| Crystal | Space group | System | Functional | Calculated VBM–CBM gap [eV] | lab value |
|---|---|---|---|---|---|
| Ruddlesden–Popper Li2SrNb2O7 | I4/mmm, no. 139 | ε_biax = -0.5% in the (001) plane | GW (G₀W₀@PBE) | 3.0 | - |
| ZrMn6GaPb5 | P-6m2 | on the lattice of ZrMn6GaGe5 | PBEsol | 0.0 | - |
| strontium palladium zinc germanide (Sr2Pd3ZnGe4) | P-4m2, no. 115 | ε_[001] = +1%, uniaxial | PBEsol | 0.0 | - |
| hafnium zirconium selenide (HfZr2Se6) | P-31c, no. 163 | ε_biax = -1% in the (0001) plane | LDA | 0.2 | - |
| HfRh4Ag2Si | P4/mmm | on the lattice of HfRh4Zn2Si | optB88-vdW | 0.0 | - |
| Cu-Al compound Cu5Al3 | P3m1, no. 156 | - | PBEsol | 0.0 | - |
| barium zirconium selenide (Ba4Zr3Se10) | I4/mmm, no. 139 | - | GW (G₀W₀@HSE06) | 0.8 | - |
| Cd2SeTe | P-4m2 | +2% uniaxial strain along [100] | HSE06 | 1.0 | - |
| magnesium zinc telluride (Mg3Zn4Te7) | Cm, no. 8 | - | M05-2X | 4.8 | - |
| C22H2F10O2S3 | P-1, no. 2 | - | PBEsol+D3(BJ) | 1.8 | - |
| cadmium chromium vanadium oxide (CdCr2VO6) | R3, no. 146 | R3-type order, 12% pairs of dissimilar atoms | HSE06 | 0.0 | - |
| BeTl2GeTe4 | Fmm2, no. 42 | - | HSE06 | 0.2 | - |
| lead ruthenium oxide (PbRuO3) | P21/m, no. 11 | external pressure of 4 GPa | HSE06+D3 | 1.0 | - |
| SnY4S7 | P-3m1 | - | optPBE-vdW | 1.6 | - |
| Lu2CN2O2 | P-3m1, no. 164 | - | r2SCAN0 | 6.1 | - |
| ordered Sn0.5Ge0.5Se0.5Te0.5 | Pmmm, no. 47 | - | HSE06 | 0.0 | - |
| PdHF6 | C2/m, no. 12 | ε_biax = +1.5% in the (001) plane | rev-vdW-DF2 | 0.0 | - |
| Y2SiCrO8 | I-4 | - | HSE06 | 2.0 | - |
| SrAg2SnS3Se | P2, no. 3 | - | HSE06 | 1.1 | - |
| KNaBeGeBr6 | R3, no. 146 | - | HSE06 | 4.6 | - |
| yttrium lanthanum indium oxide (Y4LaIn3O12) | P-1, no. 2 | - | HSE06 | 4.3 | - |
| Sc4SbTe4 | C2/m | - | PBEsol | 0.0 | - |
| Mg2AgH5 | Cmcm | - | HSE06 | 2.0 | - |
| strontium calcium bromide (Sr2CaBr6) | C2/m, no. 12 | - | GLLB-SC | 7.7 | - |
| C22H12N2O2S | P-1, no. 2 | external pressure of 1.5 GPa | PBEsol+D3(BJ) | 0.7 | - |
| B1 indium nitride | - | - | HSEsol | 1.2 | InN (P63mc): band gap = 0.7 eV (300 K, direct) |
| chalcopyrite AgGaS2 | I-42d | +1.6% biaxial strain in the (100) plane | GW (G₀W₀@HSE06) | 2.5 | unstrained AgGaS2 (I-42d): band gap = 2.73 eV |
| AgBC4PN3 | R3m, no. 160 | ε_[11-20] = +1.2%, uniaxial | HSE06 | 5.1 | - |
| hafnium nickel silicide (Hf2Ni12Si7) | P-3, no. 147 | - | r2SCAN+rVV10 | 0.0 | - |
| PbGeSeO6 | P312, no. 149 | ε_[0001] = -1.5%, uniaxial | r2SCAN | 2.1 | - |
| NaCdI3 | R-3 | +1% biaxial strain in the (0001) plane | GLLB-SC | 4.0 | - |
| lanthanum ferrite | R-3c, no. 167 | - | SOGGA | 0.0 | - |